MS2 gives In3NAsSb (space group P3m1) an electronic DOS in a window of about ±0.2 eV centered on the Fermi energy of 0.167 states/eV per atom.
DFT-LDA predicts that Pd₂CaPSb (space group No. 107) has an electronic DOS in a window of about ±0.2 eV centered on the Fermi energy of 0.383 states/eV per atom.
mBEEF predicts that AlRu₃Mo₂ (space group No. 123) has an electronic DOS in a window of about ±0.2 eV centered on the Fermi energy of 0.847 states/eV per atom.
r2SCAN meta-GGA predicts that NiCo2Pt (space group P4/mmm) has an electronic DOS in a window of about ±0.2 eV centered on the Fermi energy of 0.708 states/eV per atom, an average electron speed at the Fermi level of 4.249 10⁵ m/s, a spin polarization near the Fermi level of -63.07 % and a largest atomic spin magnetic moment of 2.088 μB.
r²SCAN+rVV10 predicts that ordered TiSSe₀.₅Te₀.₅ (space group No. 156) has an electronic DOS in a window of about ±0.2 eV centered on the Fermi energy of 0.367 states/eV per atom.
r2SCAN meta-GGA gives Al₆CuSi₂ (space group No. 189) an electronic DOS in a window of about ±0.2 eV centered on the Fermi energy of 0.348 states/eV per atom.
SCAN predicts that In₃Pd₂ (space group No. 164) (-0.8% (0001) biaxial strain) has an electronic DOS in a window of about ±0.2 eV centered on the Fermi energy of 0.261 states/eV per atom.
HISS predicts that V₃TaSi₂C₂ (space group No. 156) (in the unit cell of TaV₃Ga₂C₂) has an electronic DOS in a window of about ±0.2 eV centered on the Fermi energy of 0.305 states/eV per atom.
HSE06 hybrid DFT predicts that W (under uniaxial strain of +2.25% in the [110] direction, other dimensions fixed) has an electronic DOS in a window of about ±0.2 eV centered on the Fermi energy of 0.300 states/eV per atom and an average electron speed at the Fermi level of 9.832 10⁵ m/s.
HISS gives Cr2O (space group P-3m1) (remark: not the ground state; doubtful) an electronic DOS in a window of about ±0.2 eV centered on the Fermi energy of 0.411 states/eV per atom and an average electron speed at the Fermi level of 6.268 10⁵ m/s.
vdW-DF-cx gives Heusler AlCo₂Ti (under uniaxial strain of +2% in the [110] direction, other dimensions fixed) an electronic DOS in a window of about ±0.2 eV centered on the Fermi energy of 0.532 states/eV per atom, an average electron speed at the Fermi level of 2.906 10⁵ m/s, a spin polarization near the Fermi level of 48.99 % and a largest atomic spin magnetic moment of 0.532 μB. As measured, unstrained AlCo2Ti (Fm-3m) has an ordered moment of 0.35 μB (for Co).
HSE06 hybrid DFT gives Zn₂BaSi₂ (space group No. 139) an electronic DOS in a window of about ±0.2 eV centered on the Fermi energy of 0.139 states/eV per atom.
optB88-vdW gives Mg2Pd3Sn (space group P-3m1) an electronic DOS in a window of about ±0.2 eV centered on the Fermi energy of 0.353 states/eV per atom.
optB86b-vdW gives PdAu2In (space group Fm-3m) an electronic DOS in a window of about ±0.2 eV centered on the Fermi energy of 0.338 states/eV per atom, an average electron speed at the Fermi level of 11.31 10⁵ m/s and an energy per atom referenced to the P4/mmm structure of 60.61 meV/atom.
DFT-LDA predicts that Cu₄PtTa (space group No. 216) has an electronic DOS in a window of about ±0.2 eV centered on the Fermi energy of 0.546 states/eV per atom.
r2SCAN meta-GGA predicts that MgPdPtZr (space group No. 216) has an electronic DOS in a window of about ±0.2 eV centered on the Fermi energy of 0.577 states/eV per atom, an average electron speed at the Fermi level of 5.820 10⁵ m/s, a free-carrier plasma energy averaged over all directions of 5.504 eV and an orientation-averaged ρλ product of 9.684 10⁻¹⁶ Ω m².
optPBE-vdW gives PtRuO₄ (space group No. 65) (at a pressure of 2 GPa) an electronic DOS in a window of about ±0.2 eV centered on the Fermi energy of 0.681 states/eV per atom.
SCAN predicts that MoP₂ (space group No. 12) (in the unit cell of NbP₂) has an electronic DOS in a window of about ±0.2 eV centered on the Fermi energy of 0.336 states/eV per atom.
HSE06 hybrid DFT gives TiSi (space group No. 123) an electronic DOS in a window of about ±0.2 eV centered on the Fermi energy of 0.373 states/eV per atom and an average electron speed at the Fermi level of 5.745 10⁵ m/s.
SCAN predicts that In₄N₃Sb (space group No. 160) has an electronic DOS in a window of about ±0.2 eV centered on the Fermi energy of 0.180 states/eV per atom.
HSEsol predicts that Fe2RuAl3 (space group P4/mmm) (remark: doubtful: it relaxed to a cell whose proportions differ from the given one's by over 8%) has an electronic DOS in a window of about ±0.2 eV centered on the Fermi energy of 0.284 states/eV per atom, a spin polarization near the Fermi level of -20.18 % and a largest atomic spin magnetic moment of 2.627 μB.
r2SCAN meta-GGA gives Cd₃Zr₂ (space group No. 129) (in the unit cell of Zr₂Au₃) an electronic DOS in a window of about ±0.2 eV centered on the Fermi energy of 0.992 states/eV per atom.
vdW-DF-cx+SOC gives MoTiS₃Se (space group No. 8) (in the unit cell of TiZrS₃Se) an electronic DOS in a window of about ±0.2 eV centered on the Fermi energy of 0.644 states/eV per atom, a largest atomic spin magnetic moment of 1.208 μB and a highest atom-resolved orbital moment mL in absolute value of 0.044 μB.
DFT-LDA predicts that GeTa₃C₃Sn (space group No. 38) has an electronic DOS in a window of about ±0.2 eV centered on the Fermi energy of 0.377 states/eV per atom.